DFT results

Calculations on VWO4 (Pmc21) (on the lattice of TiVO4) with r2SCAN+rVV10 yield a density of electronic states g(E) within roughly 0.4 eV on either side of the Fermi level of 0.287 states/eV per atom, a spin polarization near the Fermi level of 30.71 % and a largest on-site spin moment of 1.508 μ_B.
With r2SCAN meta-GGA, we obtain for BaGeLi2S4 (I-4) a ΔE relative to the I-42m configuration of 187.8 meV atom⁻¹.
Calculations on TaAs2 (C2/m) (-1.5% uniaxial strain along [010]) with SOGGA yield a volume of 17.3 Å³ per atom.
Experimentally, NbO2 (I41/a) has a formation enthalpy of -796 kJ/mol (298 K, thermochemical tables). Calculations on NbO2 (Pbca) with r2SCAN meta-GGA yield a formation energy per atom of -2.77 eV atom⁻¹.
With DFT (PBEsol), we obtain for MoPO5 (C2/c) (at 4 GPa) a magnetization M of 0.14 μB per atom.
With mTASK, we obtain for Ga2NY6 (Fm-3m) a calculated band-gap energy of 0.00 eV.
With r2SCAN meta-GGA, we obtain for orthorhombic SnTi3 (at 8 GPa) a volume of 16.8 Å³ per atom.
Calculations on Ge2Mn2Yb (I4/mmm) (+0.8% biaxial strain in the (001) plane) with DFT (PBEsol) (remark: not the ground state; 4f moments left out) yield a magnetization M of 0.80 μB per atom.
In the lab, CuH (P63mc) shows a = 2.89, c = 4.61 Å (wurtzite, X-ray and neutron diffraction) and a density of 6.38 g/cm³ (wurtzite (B4)). With DFT (PBEsol), we obtain for CuH (P63mc) an a of 2.826 angstrom, a lattice parameter c of 4.508 angstrom, a calculated density of 6.878 g cm⁻³, an average nearest-neighbor distance of 1.717 angstrom, a shortest Cu–neighbor distance in the first coordination shell of 1.717 angstrom and a largest Cu–ligand distance in the first coordination shell of 1.720 angstrom.
Calculations on Pd2Zn3 (P-3m1) (+3% biaxial strain in the (0001) plane, other dimensions held) with DFT (PBEsol) yield a density of electronic states g(E) within roughly 0.2 eV on either side of the Fermi level of 0.374 states/eV per atom, a strain-induced change in total energy of 19.65 meV atom⁻¹ and an average in-plane stress (tensile positive) of 6.878 GPa.
Calculations on SSeZn2 (Cm) with PBEsol+D3(BJ) (remark: doubtful: it includes the strain energy of another functional's geometry) yield a ΔE relative to the Pm configuration of 2.045 meV atom⁻¹.
Calculations on AlGaRh4Sc2 (P4/mmm) with rSCAN yield a density of electronic states g(E) within roughly 0.2 eV on either side of the Fermi level of 0.122 states/eV per atom.
With DFT (PBEsol), we obtain for Cr6InP (Pm-3) a density of electronic states g(E) within roughly 0.2 eV on either side of the Fermi level of 0.725 states/eV per atom, an arithmetic mean of the Voigt and Reuss shear moduli of 107.6 GPa, a modulus of elasticity (Hill average) of 275.3 GPa, a c11 of 365.4 GPa, a c12 of 128.6 GPa and a c44 of 101.0 GPa.
With HSEsol, we obtain for CGe (P-4m2) a calculated band-gap energy of 0.00 eV.
When unstrained In6S7 (P21/m) is measured, the band gap is 0.64 eV (single crystal, electrical conductivity and Hall coefficient against temperature). Calculations on In6S7 (P21/m) (-2.25% biaxial strain in the (010) plane) with HSE06 hybrid DFT yield a calculated minimum vertical band gap of 0.601 eV.
Calculations on Ba2InMg6 (P-3m1) with HSE06 hybrid DFT (remark: without LO-TO splitting) yield an ω_max(Γ) of 231 cm^-1.